1. Mg₇MnAs₄ in P-42m, #111: DFT (PBE) volume 23.0 Å³ per atom
2. PdNi3Ge4 in Pm, at 6 GPa: PET-OMat-S (machine-learned potential) volume 13.8 Å³ per atom
3. Ru4GeSi3 in R3: r2SCAN meta-GGA volume 13.4 Å³ per atom
4. Ta₄CBr in P4mm, #99: MACE-MPA-0 (machine-learned potential) volume 17.0 Å³ per atom
5. delafossite CuAlO2 in R-3m: r2SCAN meta-GGA volume 9.9 Å³ per atom [measured: volume = 10.04 Å³/atom (diffraction)]
6. CoNiCu₄ in R-3m, #166: DFT (PBEsol) volume 13.2 Å³ per atom
7. Al₅InN₆ in P31m, #157, -3% biaxial strain in the (0001) plane: DFT (PBE) volume 10.9 Å³ per atom
8. ordered Sn₀.₂Si₀.₃Ge₀.₅ in Imm2, #44, +1.5% uniaxial strain along [010]: DFT (PBEsol) volume 24.1 Å³ per atom
9. TaV₂ Laves phase in Fd-3m, #227: PET-OMAD-S (machine-learned potential) volume 14.6 Å³ per atom [measured: volume = 15.29 Å³/atom (diffraction)]
10. cubic Na₃Bi: DFT (PBEsol) volume 27.4 Å³ per atom
11. LaV₂BiO₆ in R32, #155: PET-OMat-S (machine-learned potential) volume 12.5 Å³ per atom
12. Tm₃Ni₆Tl₂ in Im-3m, #229: DFT (PBE) volume 17.3 Å³ per atom
13. chalcopyrite CuGaSe₂: RPBE volume 24.6 Å³ per atom [measured: volume = 21.76 Å³/atom (293 K, diffraction)]
14. ordered Mo₀.₂₅W₀.₇₅ in Fm-3m, #225: MACE-MPA-0 (machine-learned potential) volume 15.9 Å³ per atom
15. SnSi₅C₂Ge₄ in Cm, #8, +2.4% uniaxial strain along [100]: PET-MAD-S 1.6 (machine-learned potential) volume 18.3 Å³ per atom
16. MnFe₂Co₈Ni in Cmm2, #35, -3.6% biaxial strain in the (001) plane: MEAM (force field) volume 10.9 Å³ per atom